Computed values

Crystal, Space group, Case, Method, Remark, Result, expt.
Ti₆C, P-31m, -, r2SCAN, -, atomic volume 16 Å^3/atom, -
ScInAl₂N₄, P-4m2, "+2.4% biaxial strain in the (001) plane, other dimensions held", PBEsol, -, "energy relative to the unstrained structure 15.40 meV per atom; average in-plane normal stress (+ tensile, − compressive) 7.912 GPa", -
GaAl₂As₃, I-4m2, -, B1WC, -, theoretical minimum direct band gap 2.059 eV, -
AuInSb2, P4mm, -, HISS+SOC, -, theoretical E_gap 0.0 eV, -
SiO₂, C2, -, r2SCAN, without LO-TO splitting, maximum zone-center phonon frequency (no LO-TO splitting) 1220 cm^-1, "SiO2 (rutile (stishovite), P42/mnm): highest zone-centre phonon 967 cm⁻¹ (Raman scattering)"
Cs2P2SO5, Imm2, +1% biaxial strain in the (001) plane, r2SCAN, -, lattice constant a 6.865 Å; b-axis length 8.631 Å; cell parameter along the c axis 8.124 Å; density 3.035 g/cm3; average nearest-neighbor distance ⟨dNN⟩ 1.943 Å; shortest S–neighbor distance in the first coordination shell 2.139 Å, -
NiPtCuAl, Pmmm, on the lattice of AgPtCuAl, r2SCAN, -, magnetic moment per atom 0.0 μ_B/atom, -
Sn4As7N, R3, -, PBEsol, -, atomic volume 22 Å^3/atom, -
Sn3SSe5, P3m1, -, r2SCAN+D3(BJ), -, atomic volume 26 Å^3/atom, -
Sc₂InAlN₄, Pm, -, HSE06, -, theoretical minimum direct band gap 3.208 eV, -
hcp Ga, -, -, r2SCAN-L, -, DOS within ~0.2 eV of EF 0.386 states/eV per atom; average Fermi velocity 15.54 10⁵ m/s, -
Ti₃In, I4/mmm, -, PBEsol+DMFT, -, largest screened d-shell local moment in the paramagnetic phase 0.221 μ_B; highest instantaneous on-site magnetic moment of the d electrons 1.684 μ_B; mass enhancement factor 1.259, -
MgGeS₃, R-3, -, r2SCAN, -, average electron effective mass 0.53 m0, -
CaMgC₃, Pmn2₁, -, PBEsol, -, "orientationally averaged electronic relative permittivity εr,∞ 6.492; zero-frequency electronic refractive index (directional average) 2.548", -
CoCN₂, P6₃/mmc, -2% biaxial strain in the (0001) plane, PBEsol, without LO-TO splitting, maximum zone-center phonon frequency (no LO-TO splitting) 1932 cm^-1, -
MoPt₃Zn₂, P4/mmm, -, r2SCAN, -, theoretical E_gap 0.0 eV, -
Cs2SnCl2I2, I4/mmm, +1.6% biaxial strain in the (100) plane, r2SCAN, -, "energy relative to the unstrained structure 2.145 meV per atom; average in-plane normal stress (+ tensile, − compressive) 0.478 GPa", -
TaMoRu₂Au₂, Amm2, -, HISS, -, atomic volume 16 Å^3/atom, -
In₂GaTeSe₂, P3m1, -, HISS, -, theoretical minimum direct band gap 1.060 eV, -
Sr2VWO6, Fm-3m, -, MACE-MPA-0 (machine-learned potential), not the ground state; without LO-TO splitting, maximum zone-center phonon frequency (no LO-TO splitting) 614 cm^-1, -
ilmenite-type SnTiO₃, -, -, PBEsol, -, C33 19.49 GPa; C44 9.54 GPa; isotropic Poisson ratio (VRH) 0.227, -
Y4Cu3AgSn2, Cm, -, SevenNet-0 (machine-learned potential), -, highest Γ-point phonon frequency of the simulation cell 179.4 cm^-1, -
beta-BaHfP₂O₈, -, -, MACE-MPA-0 (machine-learned potential), -, atomic volume 16 Å^3/atom, -
Cs2Cd2SSe2, C2/m, on the lattice of Rb2Cd2SSe2, PBEsol, -, "lowest zone-center optical phonon frequency (negative if imaginary) 31.21 cm^-1; orientationally averaged electronic relative permittivity εr,∞ 5.538; zero-frequency electronic refractive index (directional average) 2.353", -